Calculated properties

SCAN gives rock-salt yttrium monoselenide an average volume per atom of 23.8 Å³/atom. Experiment gives it a volume of 23.76 Å³/atom (diffraction).
DFT (r2SCAN) gives tetragonal Sr2MnO4 (space group I4/mmm) an average volume per atom of 12.8 Å³/atom. When it is measured, the volume is 12.80 Å³/atom (diffraction).
DFT (PBEsol) gives monoclinic CoPt3Ni2 (space group C2/m) ((001) in-plane biaxial strain of -0.75%) an average volume per atom of 12.9 Å³/atom.
DFT (PBE) gives tetragonal LaFeAl2O6 (space group P4/mmm) an average volume per atom of 10.4 Å³/atom.
DFT (PBEsol) gives tetragonal La2FeAlO6 (space group P4/mmm) an average volume per atom of 10.9 Å³/atom.
PET-OMAD-S+D3(BJ) (machine-learned potential) predicts that 4H-carborundum (space group P63mc) ((0001) in-plane biaxial strain of -1.5%) has an average volume per atom of 9.9 Å³/atom. In the lab, unstrained SiC (R3m) shows a volume of 10.35 Å³/atom (diffraction).
DFT (PBEsol) gives cubic Hf3InN4 (space group Pm-3m) an average volume per atom of 11.9 Å³/atom.
PW91 gives cubic diamond (carbon) an average volume per atom of 5.7 Å³/atom. Experiment gives it a volume of 5.67 Å³/atom (283 K, diffraction).
GFN1-xTB (tight binding) predicts that Ga2InBAs4 (space group Pm) (+1.2% biaxial strain in the (001) plane) has an average volume per atom of 21.5 Å³/atom.
PBE+D3(BJ) predicts that trigonal TiPt3Se4Te4 (space group P3m1) has an average volume per atom of 22.3 Å³/atom.
DFT (PBEsol) gives orthorhombic CoPtB (space group Fmmm) an average volume per atom of 10.5 Å³/atom.
DFT (PBEsol) predicts that tetragonal Mg2ZnO3 (space group I4/mmm) ((001) in-plane biaxial strain of +0.8%) has an average volume per atom of 9.6 Å³/atom.
DFT (PBEsol) predicts that In2GaSb3 (space group Imm2) has an average volume per atom of 32.5 Å³/atom.
DFT (PBEsol) gives tetragonal SrFe2GeO6 (space group P4/mmm) (at a pressure of 2 GPa) an average volume per atom of 10.4 Å³/atom.
DFT (r2SCAN) gives rhombohedral SrAg2Ga (space group R-3m) an average volume per atom of 24.4 Å³/atom.
DFT (r2SCAN) predicts that HfZrTi2Mo2N6 (space group Pm) (-1% biaxial strain in the (001) plane) has an average volume per atom of 10.5 Å³/atom.
DFT (PBE) gives monoclinic FeNi5O6 (space group C2/m) ((001) in-plane biaxial strain of +1%) (remark: not the ground state) an average volume per atom of 9.6 Å³/atom.
DFT (PBE) gives hexagonal Mg3MnAl9Si5 (space group P-62m) an average volume per atom of 16.8 Å³/atom.
SevenNet-l3i5 (machine-learned potential) predicts that trigonal Li2AgHF2 (space group P-3m1) has an average volume per atom of 10.7 Å³/atom.
DFT (PBEsol) predicts that cubic KRbInNaCl6 (space group F-43m) has an average volume per atom of 27.9 Å³/atom.
DFT (PBEsol) predicts that orthorhombic PbSi3O8 (space group Immm) has an average volume per atom of 9.4 Å³/atom.
DFT (PBEsol) gives Zr4Al3 (space group P6/mmm) an average volume per atom of 19.3 Å³/atom.
PET-MAD-S 1.6 (machine-learned potential) predicts that trigonal In2GaP2As (space group P3m1) has an average volume per atom of 24.8 Å³/atom.
PET-MAD-S 1.6 (machine-learned potential) predicts that orthorhombic dicobalt carbide (space group Pnnm) has an average volume per atom of 8.9 Å³/atom. Experimentally, Co2C (Pnnm) has a volume of 9.38 Å³/atom (diffraction).